Calculated properties

1. fcc iridium: r2SCAN0 bulk modulus B 419 GPa; vs measured: bulk modulus 341 GPa (fcc, 300 K, neon pressure medium, to 70 GPa, XRD compression)
2. CaI2 (P-3m1): BEEF-vdW unit cell dimension a 4.588 Å, cell length c 7.387 Å; vs measured: a = 4.48, c = 6.96 Å (diffraction)
3. praseodymium aluminate (R-3c, rhombohedral): r2SCANh static k value 23; vs measured: static permittivity 25
4. ScAg2 (I4/mmm, tetragonal): B3LYP unit cell dimension a 3.606 Å, cell length c 9.026 Å; vs measured: a = 3.519, c = 8.992 Å (MoSi2 type)